{"formula": "(010)-oriented In17WMo3O36 surface", "sg": "No. 1", "xc": "r2SCAN", "surface energy γ [J/m2]": 1.16}
{"formula": "GdPd5", "sg": "Cmmm", "case": "(010) surface", "xc": "r2SCAN", "work function [eV]": 4.93}
{"formula": "Mg2ZnO3", "sg": "No. 164", "xc": "r2SCAN+rVV10", "formation energy per atom [eV atom⁻¹]": -2.55}
{"formula": "IrGe", "sg": "Pnma", "xc": "PBEsol", "formation energy per atom [eV atom⁻¹]": -0.33, "measured": "formation enthalpy -66.21 kJ/mol (direct synthesis calorimetry)"}
{"formula": "SnGe7Si16S48", "sg": "C2", "xc": "r2SCANh", "net magnetization [μB per atom]": 0.00}
{"formula": "SrLaAuSi3", "sg": "Fmmm", "case": "(001) surface", "xc": "r2SCAN", "work function [eV]": 2.61}
{"formula": "GeSiS4", "sg": "No. 82", "xc": "HSE06", "calculated minimum vertical gap between the valence and conduction bands [eV]": 3.81, "calculated E_g (with SOC) [eV]": 3.57}
{"formula": "Ga2Hf5N3", "sg": "R-3m", "case": "dilute F solute", "xc": "PBEsol", "enthalpy of solution of F substituting for N [eV]": -1.77, "N-site substitutional solution enthalpy of F at solute saturation [eV]": 2.76, "volume change per F atom substituting for N [Å^3]": 4.1}
{"formula": "La3Zn2Sn2", "sg": "No. 71", "xc": "r2SCAN+rVV10", "calculated electronic band gap [eV]": 0.00}
{"formula": "(0001)-oriented Ti2Be3Zn surface", "sg": "No. 194", "xc": "r2SCAN", "surface energy γ [J/m2]": 2.32}
{"formula": "Na3Ca2BiO6", "sg": "No. 70", "xc": "DD-RSH-CAM", "calculated band gap energy E_g from DD-RSH-CAM [eV]": 4.87}
{"formula": "CuGa5O8", "sg": "F-43m", "case": "(100) surface", "xc": "r2SCAN", "remark": "on (100), next to Cu and O", "H2 dissociation barrier relative to the adsorbed molecule at the r2SCAN level [eV]": 0.86, "energy barrier for dissociating gaseous H2 on the surface (r²SCAN) [eV]": 0.658, "r2SCAN saddle-point energy for H2 dissociation [eV]": 0.66}